Computed values

PBEsol predicts that the (100) surface plane of barium silver nickel phosphide BaAgNiP2 (I-4m2) (4.1 Å slab) has an electronic DOS in a window of about ±0.2 eV centered on the Fermi energy of 0.700 states/eV per atom. PBE predicts that the (110) surface of rock-salt BaS (Fm-3m) (13.7 Å film) has a surface energy per unit area of 0.65 J m⁻². PBEsol predicts that neutral antisite indium on the gallium sublattice (site 2 of 4) in indium gallium antimonide InGa2Sb3 (P1) (relative to the pure elements, supercell of 24 atoms) has a formation energy E_f of 0.16 eV. PET-MAD-S 1.6 (machine-learned potential) gives WMoC (P3m1) a shear modulus (VRH average) of 124.9 GPa, a Hill-averaged Young's modulus of 327.5 GPa, a c11 of 461.9 GPa, a c12 of 191.4 GPa, a c13 of 205.1 GPa and a c33 of 474.9 GPa. r2SCAN gives In2PAs (Pmn21) a mean atomic volume of 27.1 Å3/atom. PBE predicts that the (100) surface of PdNiGe2 (Pmn21) (3.6 Å film) has a workfunction of 4.79 eV. PBE gives the (110) surface of chalcopyrite CuGaSe2 (I-42d) (6.0 Å film) an ionization energy of 5.32 eV. PET-MAD-S 1.6 (machine-learned potential) predicts that intermetallic KNa4Ba (P-6m2) has an enthalpy of formation of 0.00 eV/atom. PBE predicts that Mg3MnO4 (C2/m) has a largest atomic spin magnetic moment of 4.369 μB. r2SCAN predicts that Hf3TiN4 (Pm-3m) has a cell length a of 4.460 Å. PBEsol gives the (100) surface plane of silver sulfide Ag2S (Cmcm) (4.6 Å slab) a calculated direct band gap of 2.176 eV. Measurements on bulk Ag2S (monoclinic, P21/c) find a band gap of 1.0 eV. optB88-vdW predicts that Bi substituting for Se (next to 1 Sn and 2 Ti) in TiSnSe4 (P2/m) (1 in 16) has an electronic DOS in a window of about ±0.4 eV centered on the Fermi energy of 0.292 states/eV per atom. PBEsol gives the (010) surface plane of ottemannite Sn2S3 (3.8 Å slab) an ionization energy of 5.92 eV. Experimentally, Sn2S3 (Pnma) has an ionisation energy of 4.66 eV (single crystal, XPS valence band edge and secondary electron cutoff). rVV10 gives orthorhombic SnTi3 a calculated bandgap of 0.00 eV. PBEsol predicts that a tin-on-aluminum substitution (site 2 of 2) in scandium indium aluminum nitride ScInAl4N6 (Cm) (on 1 of 12 sublattice sites) has a cell length a of 5.677 Å, a unit-cell parameter b of 9.867 Å, a unit-cell edge length c of 5.171 Å, a mean dopant–neighbour distance over the 4 closest atoms of 2.076 Å and a ΔV/V (per-atom volumes) of 3.055 %. PBEsol gives ZnCdBe2TeSe3 (Cm) an enthalpy of formation of -0.59 eV/atom.